First-principles data

When orthorhombic Mn₂Co₂N (#65) (uniaxially strained by +1% along [100]) is calculated with PBE, the volume is 10.5 Å³/atom.

When cubic MnCo (#221) is calculated with vdW-DF-cx, the volume is 11.2 Å³/atom.

When bütschliite K₂CaC₂O₆ (-2% (101̄0) biaxial strain) is calculated with PBEsol, the volume is 13.3 Å³/atom. When unstrained K2CaC2O6 (R-3m) is measured, the volume is 13.80 Å³/atom (diffraction).

We ran PBE on monoclinic CuIn₄AuSn₄ (#5) and found that its volume is 25.2 Å³/atom.